DFT results

| compound | symmetry | functional | volume [Å³/atom] | observed |
|---|---|---|---|---|
| double perovskite NaBa2IO6 | - | r²SCAN | 14.5 | - |
| LiH2PO4 | Pna21 | r²SCAN | 10.2 | volume 10.29 Å³/atom (diffraction) |
| MoN | P6_3/mmc | r²SCAN | 10.0 | MoN (P63mc): volume 10.01 Å³/atom (diffraction) |
| SrCa6O(PO4)4 | R-3m | r²SCAN | 12.8 | - |
| stannite Cu2ZnSiS4 | - | r²SCAN | 17.9 | Cu2ZnSiS4 (Pmn21): volume 18.26 Å³/atom (296 K, diffraction) |
| CrRhGeO6 | P42nm | r2SCAN+U | 9.8 | - |
| Ba3Sr4O7 | Immm | r²SCAN | 19.0 | - |
| perovskite CaZrS3 | - | r²SCAN | 22.3 | - |
| K2ThTeO6 | Fm-3m | r²SCAN | 15.0 | - |
| SrGeSe2 | Pmc2_1 | r2SCAN+rVV10 | 25.8 | - |
| Mg2Nb2O7 | C2/m | r²SCAN | 13.5 | - |
| Tl6TeO12 | R-3 | r²SCAN | 13.6 | volume 13.32 Å³/atom (diffraction) |
| MgCd3O4 | Cmmm | r²SCAN | 12.2 | - |
| Ag2PdF4 | I4/mmm | r²SCAN | 15.0 | - |
| Ba2Sb2O7 | Imma | r²SCAN | 14.8 | - |
| Sr2LaSbO6 | Pn-3 | r²SCAN | 15.3 | - |
| BaAl2O4 | Ama2 | r²SCAN | 14.8 | BaAl2O4 (P6322): volume 14.88 Å³/atom (diffraction) |
| TaI2Cl2 | Immm | r2SCAN+rVV10 | 30.1 | - |
| Hf4C3 | R-3m | r²SCAN | 14.2 | - |
| hexagonal BaI2 | - | r2SCAN+rVV10 | 41.4 | BaI2 (Pnma): volume 42.18 Å³/atom (diffraction) |
| GeAs4Se8 | F-43m | r2SCAN+rVV10 | 25.4 | - |
| Rb10SrSn12 | I-43m | r²SCAN | 42.0 | - |
| ZnNiF4 | Cmmm | r2SCAN+U | 11.3 | - |
| In2CrF5 | P-1 | r2SCAN+U+rVV10 | 15.2 | - |
| Ba4CoTaO8 | Cmmm | r2SCAN+U | 15.8 | - |
| ZnTe6O13 | R-3 | r²SCAN | 14.4 | volume 14.03 Å³/atom (86 K, diffraction) |
| ordered Hg0.2Cd0.8O | C2/m | r²SCAN | 13.3 | - |
| CoSbS | P2_13 | r²SCAN | 16.5 | CoSbS (Pmn21): volume 17.15 Å³/atom (diffraction) |
| BeGeN2 | I-42d | r²SCAN | 9.2 | - |
| Ruddlesden–Popper NaSmTiO4 | P4/nmm | r²SCAN | 12.7 | - |
| Sr5As3H | P6_3/mcm | r2SCAN+rVV10 | 27.1 | volume 27.93 Å³/atom (diffraction) |
| NaGeSbO5 | C2/c | r²SCAN | 12.3 | volume 12.40 Å³/atom (diffraction) |